We ran DFT (PBEsol) on orthorhombic Ni2Pd3PtSi3 (Amm2, #38) (uniaxial strain ε = +2% along [001]) and found that its first-shell Pt bond distance (max.) is 2.445 Å and its average transverse strain is -0.746 %. When tetragonal bismuth oxyselenide (I4/mmm, #139) (uniaxial strain ε = -2.4% along [001]) is calculated with PBEsol+D3(BJ) (remark: without LO-TO splitting), the highest optical phonon frequency at Γ is 467 cm⁻¹. When tetragonal CoFe4Ni2Pd (P4/mmm, #123) is calculated with PW91, the net spin moment is 1.83 μB per atom. We ran mBJ on monoclinic Ge2O6Ti (C2, #5) (+0.75% biaxial strain parallel to (001)) and found that its calculated bandgap is 5.43 eV. When Ba2LaCu3O7 (Pmmm) (-1.6% biaxial strain in the (001) plane) is calculated with CHGNet 0.3.0 (machine-learned potential), the volume is 14.0 Å3/atom. We ran DFT (PBE) on rhombohedral AsGaInP (R3m, #160) (-0.75% biaxial strain parallel to (0001)) (remark: without LO-TO splitting) and found that its highest optical phonon frequency at Γ is 327 cm⁻¹. When 3R-MoSe2 (R3m) is calculated with r2SCAN+rVV10 (remark: without LO-TO splitting), the highest optical phonon frequency at Γ is 352 cm⁻¹. Experimentally, MoSe2 (bilayer, P63/mmc) has a highest zone-centre phonon of 354 cm⁻¹ (few layers, 2 layers, 4 K, near-resonant Raman). When rhombohedral AlGaInO6Y (R3, #146) (+0.5% biaxial strain parallel to (0001)) is calculated with r2SCAN meta-GGA, the lattice parameter along the a axis is 5.300 Å, the c-axis length is 13.22 Å, the mass per unit volume is 6.139 g cm⁻³, the average distance from each atom to its closest neighbor is 1.971 Å, the shortest bond length from In to its first coordination sphere is 2.141 Å and the first-shell In bond distance (max.) is 2.287 Å.